First-principles data

With r²SCAN, we obtain for rubidium orthosilicate [P$\bar{1}$, no. 2] a cell parameter a of 6.740 angstrom, a cell parameter along the b axis of 6.860 angstrom, a cell length c of 9.283 angstrom, a mass density of 3.983 g cm⁻³, an average nearest-neighbour interatomic distance of 2.136 angstrom and a mean nearest-neighbour (NN) distance of silicon for a coordination number of 4 of 1.659 angstrom. Calculations on Ti5Pd3 [P4/mmm] with r²SCAN yield a cell parameter a of 2.923 angstrom and a cell length c of 14.83 angstrom. Calculations on $\mathrm{Sc_{Y}}$ (17-fold site) in yttrium silicide YSi$_{3}$ [I4/mmm, no. 139] (1/8 substitution) with r²SCAN yield a cell parameter a of 7.194 angstrom, a cell length c of 10.78 angstrom, a mean distance between the dopant and its 17 nearest neighbours of 3.236 angstrom and a change in average atomic volume of -1.262 %. With r²SCAN, we obtain for $\mathrm{Cu_{Mn}}$ in Hf$_{2}$MnRh intermetallic [P4/mmm, no. 123] (1/8 substitution) a cell parameter a of 3.194 angstrom, a cell length c of 6.410 angstrom, a mean distance between the dopant and its 8 nearest neighbours of 2.749 angstrom and a change in average atomic volume of 0.527 %. Calculations on the barium bismuth iodide Ba$_{2}$BiI [R$\bar{3}$m, no. 166] with r²SCAN yield a cell parameter a of 5.139 angstrom, a cell length c of 24.91 angstrom, a mass density of 5.340 g cm⁻³, an average nearest-neighbour interatomic distance of 3.555 angstrom and a shortest interatomic distance of 3.483 angstrom. With r²SCAN, we obtain for $\mathrm{Zn_{Cr}}$ in chromium antimony triselenide [Pnma, no. 62] (1/8 substitution) a cell parameter a of 9.358 angstrom, a cell parameter along the b axis of 3.845 angstrom, a cell length c of 13.52 angstrom, a mean distance between the dopant and its 6 nearest neighbours of 2.671 angstrom and a change in average atomic volume of 0.334 %. Calculations on tin(IV) sulfide [I$\bar{4}$2d, no. 122] with HSE06 yield a cell parameter a of 6.029 angstrom, a cell length c of 9.810 angstrom, a mass density of 3.405 g cm⁻³, an average nearest-neighbour interatomic distance of 2.401 angstrom and a shortest interatomic distance of 2.401 angstrom. When SnS2 (P-3m1) is measured, the density is 4.5 g/cm³ (288 to 298 K). Calculations on Na substituting for Ba in Ba3W2O9 [R-3c] (1 in 6) with HSE06 yield a cell parameter a of 10.16 angstrom, a cell length c of 14.31 angstrom and a change in average atomic volume of 1.720 %. Calculations on $\mathrm{Cd_{Mg}}$ in MgScCu$_{2}$ intermetallic [Fm$\bar{3}$m, no. 225] (1/8 substitution) with r²SCAN yield a cell parameter a of 6.347 angstrom, a mean distance between the dopant and its 8 nearest neighbours of 2.776 angstrom and a change in average atomic volume of -0.022 %. Calculations on L12 Fe$_{3}$Ga [Pm$\bar{3}$m, no. 221] with PBEsol yield a cell parameter a of 3.599 angstrom. Experiment gives it a = 3.701 Å (diffraction). Calculations on $\mathrm{Fe_{Sb}}$ in Sb$_{2}$Se$_{2}$Te [R$\bar{3}$m, no. 166] (1/14 substitution) with r²SCAN+rVV10 yield a cell parameter a of 4.097 angstrom, a cell length c of 29.38 angstrom, a mean distance between the dopant and its 6 nearest neighbours of 2.734 angstrom and a change in average atomic volume of -1.394 %. Calculations on Ba2LaNbO6 [C2/m] with r²SCAN yield a cell parameter a of 10.53 angstrom, a cell parameter along the b axis of 6.092 angstrom, a cell length c of 6.171 angstrom and an angle between the a and c axes of the conventional cell of 125.1 deg. Calculations on $\mathrm{C_{As}}$ in Ga$_{4}$NP$_{2}$As [Pmm2, no. 25] (1/4 substitution) with r²SCAN yield a cell parameter a of 3.686 angstrom, a cell parameter along the b axis of 3.673 angstrom, a cell length c of 10.37 angstrom, a mean distance between the dopant and its 4 nearest neighbours of 2.003 angstrom and a change in average atomic volume of -3.890 %. With r²SCAN, we obtain for BaLaNO [Pmc2$_{1}$, no. 26] a cell parameter a of 4.342 angstrom, a cell parameter along the b axis of 7.519 angstrom and a cell length c of 5.768 angstrom. Calculations on Nb substituting for W in TiV4W [F-43m] (1 in 4) with r²SCAN yield a cell parameter a of 7.030 angstrom, a mean distance between the dopant and its 16 nearest neighbours of 2.973 angstrom and a change in average atomic volume of 0.991 %. Calculations on NbMoS$_{3}$Se [Cm, no. 8] with rVV10 yield a cell parameter a of 12.49 angstrom, a cell parameter along the b axis of 3.339 angstrom, a cell length c of 11.55 angstrom, a mass density of 5.055 g cm⁻³, an average nearest-neighbour interatomic distance of 2.479 angstrom and an angle between the a and c axes of the conventional cell of 97.08 deg. With r²SCAN, we obtain for Cd$_{5}$InHg$_{2}$Zn$_{4}$S$_{12}$ [P3m1, no. 156] (dopant pair: middle) a cell parameter a of 8.076 angstrom, a cell length c of 20.20 angstrom and a closest separation of the In atom pair of 5.884 angstrom. Calculations on the magnesium palladium telluride MgPd$_{7}$Te$_{2}$ [I4/mmm, no. 139] with r²SCAN yield a cell parameter a of 4.001 angstrom and a cell length c of 22.33 angstrom. With r²SCAN, we obtain for Al substituting for In (site 1 of 7) in In7P2As3Sb2 [Cm] (1 in 21) a cell parameter a of 7.549 angstrom, a cell parameter along the b axis of 4.349 angstrom, a cell length c of 25.09 angstrom, a mean distance between the dopant and its 4 nearest neighbours of 2.583 angstrom and a change in average atomic volume of -0.948 %. Calculations on YSc2Al6 [P6/mmm] with r²SCAN yield a cell parameter a of 7.750 angstrom, a cell length c of 3.326 angstrom, a mass density of 3.271 g cm⁻³, an average nearest-neighbour interatomic distance of 2.715 angstrom and a shortest interatomic distance of 2.536 angstrom. Calculations on $\mathrm{As_{Si}}$ (site 4 of 5) in Si$_{5}$C$_{7}$ [Pmm2, no. 25] (1/20 substitution) with r²SCAN yield a cell parameter a of 2.935 angstrom, a cell parameter along the b axis of 3.003 angstrom, a cell length c of 13.40 angstrom, a mean distance between the dopant and its 4 nearest neighbours of 1.910 angstrom and a change in average atomic volume of 0.416 %. Calculations on $\mathrm{S_{Se}}$ in copper aluminum selenide CuAl$_{2}$Se$_{4}$ [I$\bar{4}$2m, no. 121] (1/20 substitution) with r²SCAN yield a cell parameter a of 5.285 angstrom, a cell length c of 11.62 angstrom, a mean distance between the dopant and its 3 nearest neighbours of 2.271 angstrom and a change in average atomic volume of -0.715 %. With r²SCAN, we obtain for $\mathrm{Ag_{Ru}}$ (site 1 of 2) in Ru$_{2}$IrCo$_{3}$ intermetallic [Amm2, no. 38] (1/12 substitution) a cell parameter a of 4.174 angstrom, a cell parameter along the b axis of 2.666 angstrom, a cell length c of 13.42 angstrom, a mean distance between the dopant and its 12 nearest neighbours of 2.634 angstrom and a change in average atomic volume of 0.794 %. With r²SCAN, we obtain for $\mathrm{La_{Sr}}$ in SrY$_{3}$Zn$_{4}$ intermetallic [P4/mmm, no. 123] (1/4 substitution) a cell parameter a of 5.139 angstrom, a cell length c of 7.239 angstrom, a mean distance between the dopant and its 14 nearest neighbours of 3.387 angstrom and a change in average atomic volume of -0.271 %. With r²SCAN, we obtain for $\mathrm{Zn_{Al}}$ in Ti$_{5}$Al$_{2}$C$_{3}$ MAX phase (1/8 substitution) a cell parameter a of 3.063 angstrom, a cell length c of 48.53 angstrom, a mean distance between the dopant and its 12 nearest neighbours of 2.975 angstrom and a change in average atomic volume of -0.027 %. With r²SCAN, we obtain for $\mathrm{Sb_{Cd}}$ (site 1 of 4) in Cd$_{4}$Hg$_{4}$S$_{5}$Te$_{3}$ [Pm, no. 6] (1/8 substitution) a cell parameter a of 7.651 angstrom, a cell parameter along the b axis of 4.391 angstrom, a cell length c of 14.29 angstrom, a mean distance between the dopant and its 4 nearest neighbours of 2.774 angstrom and a change in average atomic volume of 1.456 %. With r²SCAN, we obtain for I substituting for Se (site 2 of 2) in Zn2SeTe [Cm] (12.5% I) a cell parameter a of 13.90 angstrom, a cell parameter along the b axis of 4.254 angstrom, a cell length c of 7.246 angstrom, a mean distance between the dopant and its 4 nearest neighbours of 2.855 angstrom and a change in average atomic volume of 3.233 %. With r²SCAN, we obtain for Ga$_{7}$AlAs$_{2}$Sb$_{6}$ [Pm, no. 6] a cell parameter a of 8.536 angstrom, a cell parameter along the b axis of 4.269 angstrom and a cell length c of 12.01 angstrom. Calculations on magnesium metatitanate [P$\bar{1}$, no. 2] with PBEsol yield a cell parameter a of 5.412 angstrom, a cell parameter along the b axis of 5.450 angstrom and a cell length c of 5.736 angstrom. With r²SCAN, we obtain for $\mathrm{Cd_{In}}$ (site 2 of 3) in MgLa$_{2}$Zn$_{3}$In$_{4}$ intermetallic [C222, no. 21] (1/12 substitution) a cell parameter a of 6.376 angstrom, a cell parameter along the b axis of 6.382 angstrom, a cell length c of 11.59 angstrom, a mean distance between the dopant and its 4 nearest neighbours of 2.730 angstrom and a change in average atomic volume of -0.172 %. Calculations on $\mathrm{Ba_{Sr}}$ in strontium molybdenum fluoride SrMoF$_{6}$ [P312, no. 149] (1/6 substitution) with r²SCAN yield a cell parameter a of 5.457 angstrom, a cell length c of 5.360 angstrom, a mean distance between the dopant and its 6 nearest neighbours of 2.600 angstrom and a change in average atomic volume of 2.521 %. With r²SCAN, we obtain for In4Ga3N7 [Cm] a cell parameter a of 5.853 angstrom, a cell parameter along the b axis of 3.380 angstrom and a cell length c of 19.58 angstrom.